Benchmark for MnB (Cmcm)

Net moment. Calculations give 1.006 μB/atom with r²SCAN+SOC, 0.81 μB/atom with DFT (LDA), 0.786 μB/atom with WC, 0.841 μB/atom with vdW-DF-cx, 1.021 μB/atom with SCAN+rVV10, 1.305 μB/atom with HSEsol, 0.89 μB/atom with revTPSS, 1.351 μB/atom with HISS, 1.045 μB/atom with DFT-r2SCAN, 0.815 μB/atom with DFT-PBEsol, 1.035 μB/atom with r²SCAN+rVV10, 0.87 μB/atom with DFT-PBE, 1.319 μB/atom with DFT-HSE06 and 0.807 μB/atom with optB88-vdW. Measurements give 0.77 μB (saturation moment per atom, 10 K, vibrating-sample magnetometry).